Task: estimate the Stillinger-Weber (force field) result for the (100) surface of Cd2ZnSe3 (I-4m2) (8.5 Å film).
Answer: surface energy 0.8 J/m²

Q: What does RPBE give for the (001) surface plane of tetrarooseveltite (bismuth arsenate) (film thickness 11.9 Å)?
A: The E_vac − E_CBM is 4.7 eV.

Q: What does DFT (PBEsol) give for a neutral carbon vacancy defect (v_C) in orthorhombic TaNb2CN2 (Immm) (30-atom supercell)?
A: The average DOS within approximately ±0.4 eV of the Fermi level is 0.409 states/eV per atom.

Q: What does DFT (PBEsol) give for the gamma-TiCu (001) surface (P4/nmm) (film thickness 11.7 Å)?
A: The surface energy is 2.7 J/m².

Q: What does PET-OMat-S (machine-learned potential) give for neutral phosphorus on the arsenic site (P_As) (next to 4 In) in monoclinic In3Al2PAs4 (Cm) (relative to the pure elements, supercell of 30 atoms)?
A: The defect formation energy is -0.1 eV.

Task: estimate the r2SCAN meta-GGA result for selenium substituting for arsenic (Se_As) (next to 2 Ga and 2 In) in orthorhombic In3GaAs3Bi (Amm2) (1 out of 12).
Answer: unit-cell parameter a 4.385 Å, b lattice parameter 8.749 Å, unit-cell edge length c 12.43 Å, avg. dopant–NN distance (4 neighbors) 2.781 Å and ΔV_atom/V_atom 1.349 %

Q: What does HSE06 hybrid DFT give for a (11-20) film of MgSnCTe (about 8 Å thick (on the ordered crystal's own axes), with Se for the outermost Te)?
A: The E_vac − E_CBM is 4.5 eV.

Task: estimate the DFT (PBE) result for the (001) surface of W5Mo2 (C2/m) (10.5 Å film).
Answer: mean nearest-neighbour distance 2.644 Å, separation of the film's two opposite outermost atomic planes 9.377 Å and minimum distance between any two atoms 2.590 Å

Task: estimate the r2SCAN meta-GGA result for tetragonal STO (I4/mcm).
Answer: V/N 12 Å³/atom
When it is measured, the volume is 11.84 Å³/atom (diffraction).

Q: What does DFT (PBEsol) give for a neutral lithium vacancy defect (v_Li) in tetragonal LiMnAs (P4/nmm) (24-atom supercell)?
A: The mean outward NN displacement Δr around the defect is 0.008 Å and the greatest distance moved by any host atom is 0.033 Å.

Q: What does vdW-DF-cx give for a sheet of ScSbSe2Te (R3m) (1 layer) (remark: doubtful)?
A: The VBM depth below vacuum is 5.2 eV.

Task: estimate the r2SCAN meta-GGA result for monoclinic In4P2AsSb (Pm).
Answer: avg. distance from In to its 4 NNs 2.654 Å

Q: What does PET-MAD-S 1.6 (machine-learned potential) give for trigonal Sn4Pt4S8Te7Se (P3m1) (remark: doubtful: it includes the strain energy of another functional's geometry)?
A: The ΔE_f is -0.3 eV per atom.

Q: What does DFT (PBE) give for the (110) surface of SnO2 (I-42d) (6.2 Å film)?
A: The VBM depth below vacuum is 7.7 eV.
As measured, SnO2 (rutile, P42/mnm) has an ionisation energy of 8.5 eV.

Task: estimate the DFT (PBEsol) result for an atomically thin sheet of monoclinic PdTa2S2Se4 (Cm) (1L nanosheet) (remark: doubtful).
Answer: work function φ 5.5 eV

Task: estimate the r2SCAN+rVV10 result for monoclinic ordered BeBr1.5Cl0.5 (Cm) (remark: doubtful: it includes the strain energy of another functional's geometry).
Answer: formation energy referenced to the Ibam phases of BeBr2 and BeCl2 2.752 meV per atom

Task: estimate the GFN1-xTB (tight binding) result for HfZrTi6O16 (Pmmm).
Answer: directionally averaged hole effective mass (harmonic mean) 0.832 m_0 and ω_max(Γ) of the simulation cell 687.6 cm⁻¹

Task: estimate the MACE-MPA-0 (machine-learned potential) result for a neutral phosphorus vacancy defect (v_P) (site 3 of 5) in monoclinic ordered In0.2Ga0.8P (Cm) (relative to the pure elements, supercell of 30 atoms).
Answer: defect formation energy 2.8 eV

Task: estimate the DFT-LDA result for ZrGa2 (Cmmm) (remark: doubtful: it includes the strain energy of another functional's geometry).
Answer: ΔE_f -0.6 eV per atom

Task: estimate the DFT (PBE) result for Ba3SrIn2Ta2O12 (I4mm) (remark: doubtful).
Answer: CBM effective mass 0.46 m_0

Q: What does r2SCAN meta-GGA give for the beta-manganese pyrovanadate (110) surface (C2/m) (film thickness 10.2 Å) (remark: doubtful: it includes the strain energy of another functional's geometry)?
A: The surface energy is 0.6 J/m².

Task: estimate the DFT-LDA result for the L21 Ni2MnIn (110) surface (film thickness 4.3 Å).
Answer: average DOS within approximately ±0.2 eV of the Fermi level 0.805 states/eV per atom, spin polarization P close to the Fermi level -9.66 % and maximum site-projected spin moment 3.540 μ_B

Task: estimate the DFT (PBEsol) result for an atomically thin sheet of CoSBr.
Answer: average DOS within approximately ±0.4 eV of the Fermi level 0.393 states/eV per atom

Task: estimate the MACE-MPA-0+D3(BJ) (machine-learned potential) result for tetragonal ZrSnO4 (I4_1/a).
Answer: ω_max(Γ) of the simulation cell 700.3 cm⁻¹